First-principles data

Formula & Space group & Case & Theory & Remark & Result & experiment \\
\hline
Ba3InS4Cl & I4/mcm & - & r2SCAN+D4 & - & V/N 28.1 Å3/atom & volume = 27.93 Å³/atom (296 K, diffraction) \\
cesium antimony bromide (Cs$_3$Sb$_2$Br$_9$) & P$\bar{3}$m1, trigonal & - & revPBE+D3 & - & E$_f$ -1.22 eV atom⁻¹ & - \\
Nb$_2$AlC MAX phase & P6$_3$/mmc, hexagonal & - & AM05 & - & V/N 14.3 Å3/atom & - \\
Li2WO3(TeO3) & P21/c & - & vdW-DF3-opt2 & - & a-axis length 5.370 Å; lattice parameter b 12.964 Å; c 8.493 Å; crystallographic angle β 125.23 degrees & - \\
stannite CZTSe & - & - & BEEF-vdW & - & a-axis length 5.812 Å; c 11.658 Å & a = 5.681, c = 11.34 Å (stannite, 300 K) \\
beryllium (Be) & P6$_3$/mmc, hexagonal & - & RPBE & - & V/N 8.1 Å3/atom & volume = 8.11 Å³/atom (diffraction) \\
sodium iodide (NaI) & Fm$\bar{3}$m, cubic & - & B3LYP & - & E$_f$ -1.48 eV atom⁻¹ & formation enthalpy = -288 kJ/mol, or -1.49 eV/atom (298 K) \\
LaAu & Pnma, orthorhombic & - & PET-MAD (a learned potential that was trained on r2SCAN), at its own relaxed structure and not DFT's & - & E$_f$ -0.88 eV atom⁻¹ & - \\
1T-titanium diselenide & P$\bar{3}$m1, trigonal & - & revPBE+D3 & the same as without the splitting, since it is a metal in revPBE+D3 & top Γ-point phonon frequency ν$_{max}$ with the long-range dipole-dipole (LO-TO) correction 328 cm-1 & - \\
α-SrSiO3 & C2/c & - & revTPSS & - & theoretical smallest direct gap 4.96 eV & - \\
strontium thiogallate (SrGa$_2$S$_4$) & Fddd, orthorhombic & - & HSEsol & - & theoretical smallest direct gap 3.90 eV & - \\
NaVSi$_2$O$_6$ & C2/c, monoclinic & - & rVV10 & - & μ$_{spin}$(V) 1.44 μ_B & - \\
L12 LuPd$_3$ & - & - & AM05 & - & E$_f$ -0.87 eV atom⁻¹ & - \\
bowieite (rhodium(III) sulfide) & - & on the r2SCAN structure & LC-ωPBE & - & theoretical E$_{gap}$ 5.43 eV & band gap = 0.8 eV (orthorhombic, thermal gap) \\
Nd4InSbS9 & P43212 & - & HSE & - & a-axis length 10.204 Å; c 27.937 Å & a = 10.072, c = 27.829 Å (293 K, diffraction) \\
delafossite PdCrO$_2$ & - & - & PBE+D3 & - & elastic stiffness constant C$_{33}$ 512 GPa; elastic stiffness constant C$_{44}$ 48.3 GPa; elastic stiffness constant C$_{66}$ 61.1 GPa & - \\